DFT-r2SCAN run on PtCu (Pmmn) finished: polycrystalline transverse sound velocity = 1.830 km/s, ΘD (elastic) = 257.6 K [measured: PtCu (R-3m): Debye temperature 313.6 K (calorimetric, specific heat below 30 K)]
DFT-HSE06 run on CsAuSe (Cmcm) finished: calculated band gap = 2.6 eV